First-principles data

* monoclinic C12H8O4Pb (C2/c, No. 15): r2SCAN+rVV10 stiffness coefficient c44 6.4 GPa, stiffness coefficient c55 11.4 GPa, stiffness coefficient c66 18.2 GPa, stiffness coefficient c15 12.2 GPa, stiffness coefficient c25 8.0 GPa, stiffness coefficient c35 -4.3 GPa
* rhombohedral Sn3TeSe8 (R-3m, No. 166): r2SCAN+rVV10 average partial charge on tin by Bader partitioning 1.36 e, average partial charge on tellurium by Bader partitioning 0.91 e, average partial charge on selenium by Bader partitioning -0.63 e
* LiMoO2(PO4) (Pbcn): DFT (r2SCAN) atomic volume 13 Å3/atom; vs experiment: volume = 13.12 Å³/atom (293 K, diffraction)
* monoclinic C4H5N5O4 (Pc, No. 7): r2SCAN+rVV10 shifted to the HSE06 gap long-wavelength index of refraction 1.96, electronic dielectric constant 3.83, real part of the complex refractive index at 589 nm 2.22, double refraction at long wavelengths 0.757, birefringence at 589 nm 1.238, direct-transition absorption onset at α = 1 × 10⁴ cm⁻¹ 2.47 eV
* K2NaGaBr4 (P2/m): r2SCAN+rVV10 calculated direct band gap 3.66 eV
* Na2CeNpCl8 (P-1): r2SCAN+U average partial charge on sodium by Bader partitioning 0.89 e, average partial charge on cerium by Bader partitioning 2.11 e, average partial charge on neptunium by Bader partitioning 2.13 e, average partial charge on chlorine by Bader partitioning -0.75 e
* LiYSe2 (R-3m): DFT (r2SCAN) mean Bader basin volume V_Bader of Li 4.1 Å^3, mean Bader basin volume V_Bader of Y 14.9 Å^3, mean Bader basin volume V_Bader of Se 36.9 Å^3
* rhombohedral Nb7Mn6 (R-3m, No. 166): DFT (r2SCAN) formation energy 0.0 eV/atom
* tetragonal BeAl2Po4 (I-4, No. 82): r2SCAN+rVV10 formation energy -0.2 eV/atom
* trigonal NiSeS (P3m1, No. 156): r2SCAN+rVV10 average partial charge on nickel by Bader partitioning 0.59 e, average partial charge on selenium by Bader partitioning -0.14 e, average partial charge on sulfur by Bader partitioning -0.46 e
* C16H16N4OS (P-1): r2SCAN+rVV10 formation energy 0.0 eV/atom
* orthorhombic BaErCuS3 (Cmcm, No. 63): r2SCAN shifted to the HSE06 gap (remark: 4f levels left out) calculated offset of the absorption onset above the band gap 0.67 eV, direct-transition absorption onset at α = 10 × 10⁴ cm⁻¹ 4.04 eV, direct contribution to the absorption coefficient at 589 nm 0.00 per μm, ideal solar cell efficiency for a 0.5 μm thick absorber with direct absorption only 5.9 %